DFT results

Formula, Space group, Case, experiment, Method, Remark, Result
VNiSi, F-43m, -, -, PBEsol, -, "c12 141.4 GPa; c44 92.72 GPa; maximum local spin moment 0.741 Bohr magnetons; ν_VRH 0.310; speed of sound (longitudinal, polycrystalline) 7.112 km/s; isotropic aggregate V_S 3.728 km/s"
rock salt CrN, -, -, "ordered moment = 2.4 μB (for Cr, in the orthorhombic phase below the Néel point, by neutron diffraction); CrN (Fm-3m): Poisson's ratio = 0.22 (film)", LDA, not the ground state, "c12 193.0 GPa; c44 69.81 GPa; maximum local spin moment 1.227 Bohr magnetons; ν_VRH 0.350; speed of sound (longitudinal, polycrystalline) 8.533 km/s; isotropic aggregate V_S 4.098 km/s"
MnCo2Ge, Fm-3m, -, "ordered moment = 3.25 μB (for Mn, XMCD)", PBEsol, -, "c12 183.3 GPa; c44 143.7 GPa; maximum local spin moment 2.994 Bohr magnetons; ν_VRH 0.301; speed of sound (longitudinal, polycrystalline) 6.354 km/s; isotropic aggregate V_S 3.392 km/s"
bcc Fe, Im-3m, -, "C12 = 135 GPa (single crystal, 293 K), C44 = 118 GPa (single crystal, 300 K), ordered moment = 2.18 μB (for Fe, spin moment, 3d plus 4s, neutron diffraction)", PBE, -, c12 148.5 GPa; c44 97.63 GPa; maximum local spin moment 2.201 Bohr magnetons
Co, "Fm-3m, no. 225", -, "C12 = 160 GPa (298 K), C44 = 92 GPa (298 K); Co (cubic close-packed (fcc), nanocrystalline, Fm-3m): ordered moment = 1.8 μB (film, 21.6 nm, for Co, 300 K, SQUID magnetometry)", PBEsol, -, c12 199.4 GPa; c44 169.2 GPa; maximum local spin moment 1.669 Bohr magnetons
Ni, Fm-3m, -, "C12 = 152 GPa (fcc, single crystal), Poisson's ratio = 0.306 (isotropic, unmagnetised), longitudinal speed of sound = 5700 m/s (293 K)", PBEsol, doubtful, "c12 185.3 GPa; ν_VRH 0.294; speed of sound (longitudinal, polycrystalline) 6.366 km/s"
L12 Ni3Au, -, -, -, r2SCAN, -, "c12 167.9 GPa; c44 95.77 GPa; maximum local spin moment 0.670 Bohr magnetons; ν_VRH 0.340; speed of sound (longitudinal, polycrystalline) 4.829 km/s; isotropic aggregate V_S 2.380 km/s"
Heusler MnNi2Sb, -, -, -, r2SCAN, -, c12 147.5 GPa; c44 77.54 GPa; maximum local spin moment 3.789 Bohr magnetons; ν_VRH 0.412
L12 MnZn3, Pm-3m, -, "MnZn3 (α): ordered moment = 2.5 μB (for Mn, neutron diffraction)", PBE, not the ground state, "c12 65.75 GPa; c44 67.33 GPa; maximum local spin moment 2.879 Bohr magnetons; ν_VRH 0.265; speed of sound (longitudinal, polycrystalline) 4.405 km/s; isotropic aggregate V_S 2.491 km/s"
Pt3Fe, "Pm-3m, no. 221", cell parameters taken from Ni3Fe, "unstrained Pt3Fe (Cu3Au type, Pm-3m): ordered moment = 3.3 μB (for Fe, 0 K, saturation moment)", PBE, -, "c12 696.3 GPa; c44 374.5 GPa; maximum local spin moment 2.408 Bohr magnetons; ν_VRH 0.350; speed of sound (longitudinal, polycrystalline) 6.973 km/s; isotropic aggregate V_S 3.352 km/s"
L10 MnAl, -, -, "MnAl (τ, P4/mmm): ordered moment = 1.94 μB (for Mn)", PBE, -, c12 46.42 GPa; c13 102.7 GPa; c33 145.6 GPa; c44 122.2 GPa; maximum local spin moment 2.359 Bohr magnetons
Ru2CoSn, Fm-3m, -, -, rev-vdW-DF2, -, "c12 169.4 GPa; c44 91.35 GPa; maximum local spin moment 1.668 Bohr magnetons; ν_VRH 0.345; speed of sound (longitudinal, polycrystalline) 5.176 km/s; isotropic aggregate V_S 2.516 km/s"
half-Heusler CoMnSb, -, -, -, PBEsol, -, "c12 97.45 GPa; c44 59.57 GPa; maximum local spin moment 3.057 Bohr magnetons; ν_VRH 0.309; speed of sound (longitudinal, polycrystalline) 5.151 km/s; isotropic aggregate V_S 2.707 km/s"
half-Heusler DyPtBi, -, -, -, r2SCAN, -, "c12 51.82 GPa; c44 49.14 GPa; maximum local spin moment 4.856 Bohr magnetons; ν_VRH 0.260; speed of sound (longitudinal, polycrystalline) 3.286 km/s; isotropic aggregate V_S 1.873 km/s"
CsCl-type HfCo, -, -, -, PBE, not the ground state, "c12 120.0 GPa; c44 65.53 GPa; ν_VRH 0.324; speed of sound (longitudinal, polycrystalline) 4.474 km/s; isotropic aggregate V_S 2.284 km/s; Debye temperature (elastic) 303.4 K"
AlCo3, Pm-3m, -, -, PBE, -, c12 179.2 GPa; c44 93.56 GPa; maximum local spin moment 1.322 Bohr magnetons; ν_VRH 0.397
HfMn, "Pm-3m, no. 221", -, -, PBEsol, doubtful, "c12 106.6 GPa; ν_VRH 0.318; speed of sound (longitudinal, polycrystalline) 4.578 km/s"
L12 FeNi3, "Pm-3m, no. 221", -, "C12 = 153.8 GPa (rectangular parallelepiped resonance), C44 = 124 GPa (298 K), ordered moment = 3 μB (for Fe, ordered alloy, approximate value, neutron scattering)", PBEsol, -, "c12 178.7 GPa; c44 149.1 GPa; maximum local spin moment 2.833 Bohr magnetons; ν_VRH 0.292; speed of sound (longitudinal, polycrystalline) 6.362 km/s; isotropic aggregate V_S 3.451 km/s"
cubic HfO2, Fm-3m, -, -, PBE, doubtful, c12 96.22 GPa
Mn3Pd, Pm-3m, -, -, PBEsol, not the ground state, "c12 198.2 GPa; c44 220.8 GPa; maximum local spin moment 0.548 Bohr magnetons; ν_VRH 0.245; speed of sound (longitudinal, polycrystalline) 7.092 km/s; isotropic aggregate V_S 4.123 km/s"
Heusler MnPd2Sb, -, -, "ordered moment = 4.4 μB (for Mn, magnetic and neutron diffraction study)", r2SCAN, -, c12 130.3 GPa; c44 51.04 GPa; maximum local spin moment 4.130 Bohr magnetons; ν_VRH 0.441
L12 PtFe3, "Pm-3m, no. 221", -, "ordered moment = 2.7 μB (Cu3Au type, for Fe, 4.2 K, atomically ordered)", PBEsol, -, "c12 173.6 GPa; c44 106.2 GPa; maximum local spin moment 2.604 Bohr magnetons; ν_VRH 0.356; speed of sound (longitudinal, polycrystalline) 4.725 km/s; isotropic aggregate V_S 2.232 km/s"
B2 TiCu, Pm-3m, on the lattice of TiRu, -, PBE, -, c12 114.9 GPa; c44 68.30 GPa; maximum local spin moment 0.609 Bohr magnetons
Ti, Im-3m, -, "Ti (P63/mmc): longitudinal speed of sound = 6.07 km/s (polycrystal, 295 K), transverse speed of sound = 3.12 km/s; Ti (α hcp, P63/mmc): Poisson's ratio = 0.32", r2SCAN, -, "c12 83.58 GPa; c44 6.49 GPa; maximum local spin moment 0.831 Bohr magnetons; ν_VRH 0.443; speed of sound (longitudinal, polycrystalline) 5.165 km/s; isotropic aggregate V_S 1.659 km/s"